compound  symmetry  case  measured  theory  remark  result
wurtz-stannite MgCu2SiSe4  -  under uniaxial strain of +0.5% in the [010] direction  MgCu2SiSe4 (Pmn21): a = 7.953, b = 6.797, c = 6.507 Å (single crystal, 293 K, single-crystal X-ray diffraction, on the paper's own axes); unstrained MgCu2SiSe4 (orthorhombic, Pmn21): density 4.676 g/cm³ (single crystal, calculated from X-ray cell)  DFT-HSE06  -  a 7.962 Å; lattice parameter b 6.865 Å; unit cell dimension c 6.530 Å; crystal density 4.609 g/cm^3; mean nearest-neighbour distance 2.357 Å; shortest center-to-vertex distance in the Se coordination polyhedron 2.284 Å
disilver trioxide  Fdd2, #43  +1% (100) biaxial strain  -  DFT-r2SCAN  -  effective mass of electrons 0.86 m₀
Mg1 O4 V2  Cmcm, #63  opposite spins on successive (010) layers  Mg1 O4 V2 (Fd-3m): volume 10.66 Å³/atom (diffraction)  DFT-PBEsol  -  atomic volume 9.2 A^3/atom
Hf1 O6 Sr1 Ti2  P4/mmm, #123  -  -  DFT-r2SCAN  -  DOS within ~0.2 eV of EF 0.468 states/eV per atom
Al1 Ta2 W1  P4/mmm, #123  -  -  DFT-HSE06  -  atomic volume 16.7 A^3/atom
Hf4 S6 Se4 Zr1  P3m1, #156  -  -  PET-OMat-S+D3(BJ) (machine-learned potential)  -  enthalpy of formation -1.56 eV per atom
Ru2CoNiAl4  P4/mmm  P4/mmm order with 100% unlike pairs  -  SCAN  -  DOS within ~0.4 eV of EF 0.254 states/eV per atom
As2 Ga1 In1  R-3m, #166  -  -  DFT-HSE06  doubtful: it includes the strain energy of another functional's geometry  energy relative to the ordered P4/mmm structure -30.53 meV/atom
Mg2Be3Se4Te  Imm2  -  -  DFT-HSE06  -  theoretical electronic band gap 2.35 eV
CrAu2  I4/mmm  -  -  PET-OMat-S (machine-learned potential)  -  enthalpy of formation 0.08 eV per atom
Be2 Cs1 I5  C2, #5  -  -  PET-OMat-S (machine-learned potential)  without LO-TO splitting  highest phonon wavenumber at q = 0 (without LO–TO splitting) 482 1/cm
Hf3Ta2C3N2  I4/mmm  -  -  SevenNet-0 (machine-learned potential)  -  atomic volume 11.7 A^3/atom